DFT results

[DFT-PBE] Hf2ZrC2N in P-3m1: average volume per atom = 12 Å3/atom
[DFT (LDA)] C14 ScFe2 in P63/mmc, spins ferromagnetic: magnetic moment per atom = 0.7 μB per atom [lab value: ScFe2 (P63/mmc): net moment = 0.773 μB/atom (at 4 K, from magnetisation isotherms, on a powder)]
[revPBE] B2 AuMg, +3.6% uniaxial strain along [001] (remark: without LO-TO splitting): maximum zone-center phonon frequency (no LO-TO splitting) = 180 cm^-1
[r2SCAN+rVV10] CrNbS4 in P-6m2, +2.4% biaxial strain in the (0001) plane, other dimensions held (remark: doubtful): calculated E_g = 0.0 eV
[rSCAN] dhcp Al: average volume per atom = 16 Å3/atom [lab value: Al (Fm-3m): volume = 16.60 Å³/atom (diffraction)]
[DFT-PBEsol] TiSi5C6 in P3m1, -1% uniaxial strain along [11-20]: average strain perpendicular to the loading direction = 0.181 %
[rev-vdW-DF2] Ti2N in R-3m: electronic DOS in a window of about ±0.2 eV centered on the Fermi energy = 0.841 states/eV per atom, Fermi velocity averaged over the Fermi surface = 2.895 10⁵ m/s
[PBE+U] CdV2F12 in I-42d: formation energy per atom = -2.8 eV/atom